Simulation summary

- InTeI, 2D sheet: PBE computed max. energy gap near EF 1.993 eV, computed E_gap (HOMO-LUMO) 1.993 eV
- wurtzite MgTe, neutral Te vacancy defect (VTe), 36-atom simulation cell: PBE computed max. energy gap near EF 1.683 eV, computed E_gap (HOMO-LUMO) 1.683 eV [experimental value: undoped MgTe (β, wurtzite, P63mc): band gap = 3.49 eV (direct)]
- GeSiO4 (P21/c), neutral O vacancy (next to 1 Ge and 2 Si), 36-atom cell: HSE06 computed max. energy gap near EF 3.764 eV, computed E_gap (HOMO-LUMO) 3.764 eV
- BaSrMgTeO6 (F-43m), neutral Mg interstitial, 40-atom cell: HSE06@PBE (remark: doubtful) computed max. energy gap near EF 2.134 eV
- AlGaB2N4 (Cm, #8): r2SCAN computed max. energy gap near EF 4.437 eV, computed E_gap (HOMO-LUMO) 4.437 eV
- zinc-blende SiGe, In at the Si position (InSi), 1 in every 27 substituted: HSE06 computed max. energy gap near EF 0.828 eV, total spin magnetic moment of the cell 1 Bohr magnetons, maximum local spin moment 0.066 Bohr magnetons [experimental value: Si0.5Ge0.5 (alloy, amorphous): optical gap = 1.45 eV (film, hydrogenated a-Si,Ge:H, about 50 at.% Ge, glow discharge, Tauc plot)]
- Cd8Se7Te (P1), neutral Cd vacancy (site 3 of 8), 32-atom cell: PBEsol computed max. energy gap near EF 0.531 eV, computed E_gap (HOMO-LUMO) 0.000 eV
- Ta2O5 (Cmmm, #65), N at the O position (NO) (site 3 of 3), +0.8% equibiaxial strain parallel to (001), N doping level 5%: B3LYP+D3(BJ)-ATM (remark: doubtful) computed max. energy gap near EF 2.998 eV [experimental value: undoped Ta2O5 (Amm2): band gap = 4.0 eV (powder, diffuse reflectance)]
- GaInO3 (R-3, #148), Pb at the Ga position (PbGa), x_Pb = 25%: LDA computed max. energy gap near EF 0.543 eV, computed E_gap (HOMO-LUMO) 0.000 eV [experimental value: undoped GaInO3 (β-Ga2O3 type, C2/m): band gap = 3.3 eV (approximate)]
- MgCd3S4 (Amm2): PBE+D4 computed max. energy gap near EF 1.474 eV, computed E_gap (HOMO-LUMO) 1.474 eV
- Ga3InSe4 (P3m1, #156), Sn at the In position (SnIn) (site 2 of 2), 1 in every 6 substituted: PBE+D3(BJ) computed max. energy gap near EF 0.413 eV, computed E_gap (HOMO-LUMO) 0.000 eV
- InGa2P3 (P3m1), Pb substituting for Ga (site 1 of 2), 1 in 8: RPBE computed max. energy gap near EF 0.344 eV, computed E_gap (HOMO-LUMO) 0.000 eV
- HgCdBeSe3 (P3m1, #156), Ga at the Hg position (GaHg), 1 in every 4 substituted: PBEsol computed max. energy gap near EF 0.327 eV, computed E_gap (HOMO-LUMO) 0.000 eV
- Hg2Cd3Te5 (Cm, #8): r2SCAN computed max. energy gap near EF 0.237 eV, computed E_gap (HOMO-LUMO) 0.237 eV
- Ge4SSe3 (Pm): HSE06 computed max. energy gap near EF 1.339 eV, computed E_gap (HOMO-LUMO) 1.339 eV [experimental value: GeS0.25Se0.75 (alloy, Pnma): band gap = 1.27 eV (nanostructure, diffuse reflectance)]
- Al2GaScN4 (Pm, #6): LDA computed max. energy gap near EF 3.220 eV, computed E_gap (HOMO-LUMO) 3.220 eV
- Cd4SeTe3 (R3m, #160): PBE+D3(BJ) computed max. energy gap near EF 0.447 eV, computed E_gap (HOMO-LUMO) 0.447 eV
- Ga2S2Te (I4_1md, #109), neutral S vacancy defect (VS), 30-atom simulation cell: HSE06@PBE computed max. energy gap near EF 2.308 eV, computed E_gap (HOMO-LUMO) 2.308 eV
- wurtzite SiC, neutral F interstitial (F_{i}), 48-atom simulation cell: r2SCAN computed max. energy gap near EF 2.683 eV, computed E_gap (HOMO-LUMO) 0.000 eV [experimental value: undoped SiC (2H, P63mc): band gap = 3.3 eV]
- AlGaO3 (R32, #155): PBE+D3(BJ) computed max. energy gap near EF 4.196 eV, computed E_gap (HOMO-LUMO) 4.196 eV [experimental value: AlGaO3 (alloy, R-3c): band gap = 6.45 eV (film, XPS energy-loss onset)]
- In4Te2SeS (P3m1, #156), neutral Te vacancy defect (VTe) (site 2 of 2), 32-atom simulation cell: PBE+D3(BJ) computed max. energy gap near EF 0.216 eV, computed E_gap (HOMO-LUMO) 0.216 eV
- anatase-type ZrO2 (I41/amd), F substituting for O, 25% F: r2SCAN computed max. energy gap near EF 3.262 eV, computed E_gap (HOMO-LUMO) 0.000 eV [experimental value: ZrO2 (phase not stated): band gap = 5.8 eV (gate oxide)]
- Sc2Ge2Te5 (P-3m1, #164): HSEsol computed max. energy gap near EF 1.018 eV, computed E_gap (HOMO-LUMO) 1.018 eV
- calcite-type GaBO3, Ge at the B position (GeB), 1 in every 8 substituted: HSE03 computed max. energy gap near EF 3.646 eV, computed E_gap (HOMO-LUMO) 1.147 eV, total spin magnetic moment of the cell 1 Bohr magnetons, maximum local spin moment 0.132 Bohr magnetons
- GaB3N2P2 (Cm, #8): PBE+D3(BJ) computed max. energy gap near EF 0.460 eV, computed E_gap (HOMO-LUMO) 0.460 eV
- Sb2Se2Te, 2D sheet: HSE06 computed max. energy gap near EF 1.163 eV, computed E_gap (HOMO-LUMO) 1.163 eV
- wurtzite AlP (P6_3mc, #186), Zn at the Al position (ZnAl), 1 in every 18 substituted: TPSS computed max. energy gap near EF 2.049 eV, computed E_gap (HOMO-LUMO) 0.000 eV [experimental value: undoped AlP (cubic, F-43m): band gap = 2.42 eV]
- GeSi5N8 (Pm, #6), neutral native Ge interstitial (Ge_{i}), 28-atom simulation cell: WC computed max. energy gap near EF 2.641 eV, computed E_gap (HOMO-LUMO) 0.321 eV
- HfO2 (Pca2_1, #29), Zr at the Hf position (ZrHf), x_Zr = 25%: LDA computed max. energy gap near EF 3.964 eV, computed E_gap (HOMO-LUMO) 3.964 eV [experimental value: HfO2 (phase not stated): band gap = 6.0 eV (gate dielectric)]
- Ge3SiO8 (C2/m), Bi substituting for Ge (site 2 of 2), 16.7% Bi: HSE06 (remark: doubtful) computed max. energy gap near EF 1.315 eV, total spin magnetic moment of the cell 0.000 Bohr magnetons, maximum local spin moment 0.000 Bohr magnetons
- Zn3GeO4 (R3m, #160), neutral Ge vacancy defect (VGe), 32-atom simulation cell: HSE06@PBE computed max. energy gap near EF 1.133 eV, computed E_gap (HOMO-LUMO) 1.133 eV
- In3GaSe3S (P3m1), neutral Se-on-S antisite, 32-atom cell: LDA computed max. energy gap near EF 0.267 eV, computed E_gap (HOMO-LUMO) 0.267 eV